Calculated properties

Sb₂SeTe₂ (R3m) / vdW-DF-cx / volume: 30.9 Å³/atom [expt.: Sb2SeTe2 (R-3m): volume = 30.32 Å³/atom (302 K, diffraction)]
NiAuSn₈ (C222), -1% isotropic strain within the (001) plane / SevenNet-l3i5 (machine-learned potential) / volume: 24.6 Å³/atom
Er₄Gd₂Zn₂Si₇ (C2/m) / PBE+U / volume: 20.1 Å³/atom
MnAl₂O₄F (P3₂) / PBE+U / volume: 13.7 Å³/atom
InY₃Al₂N₆ (P3m1) / SevenNet-0 (machine-learned potential) / volume: 15.7 Å³/atom
Al₂In₂BiAs₂Sb (Pmm2), -2% strain applied along the [010] axis / DFT-LDA / volume: 28.1 Å³/atom
InGaSnO₅ (P2/m), -3% isotropic strain within the (001) plane / PET-MAD-S 1.6 (machine-learned potential) / volume: 12.5 Å³/atom
ordered Si₂.₅Ge₀.₅C₂ (P3m1) / DFT (PBEsol) / volume: 12.0 Å³/atom
ordered Ta₀.₅Nb₀.₅W (P2/m), -2% isotropic strain within the (001) plane / MACE-MPA-0 (machine-learned potential) / volume: 16.8 Å³/atom
8H-ZnS (P6₃mc) / MACE-MPA-0 (machine-learned potential) / volume: 20.2 Å³/atom [expt.: volume = 19.71 Å³/atom (8-layer polytype, diffraction)]
ordered Ge₀.₅Si₂.₅N₄ (Pm), +1.5% isotropic strain within the (001) plane / GFN1-xTB (tight binding) / volume: 11.8 Å³/atom
PbP (C2/m) / DFT-LDA / volume: 24.5 Å³/atom
Ni₁₃Hg₆Tl₃ (P3̄m1) / DFT (PBE) / volume: 15.4 Å³/atom
γ-Si₃N₄, 8 GPa / DFT (PBE) / volume: 8.3 Å³/atom [expt.: Si3N4 (P63/m) at ambient pressure: volume = 10.39 Å³/atom (200 K, diffraction)]
TiWO₄ (Cmmm), +1.2% isotropic strain within the (001) plane / DFT (PBE) / volume: 11.2 Å³/atom
Ga₂AlAs₃ (I4̄m2) / DFT (PBE) / volume: 23.9 Å³/atom